crystal; symmetry; system; functional; remark; calculated energy band gap [eV]; measured
SnP2S6; R3, #146; -; B3LYP; it relaxed far from the starting structure; 2.48; band gap = 2.3 eV (layered rhombohedral R3, single crystal, UV-Vis-NIR transmission)
rock-salt EuTe; -; cell and ions relaxed in r2SCAN+rVV10; LAK; -; 0.00; optical gap = 2.0 eV (NaCl structure, 300 K, absorption edge, optical absorption)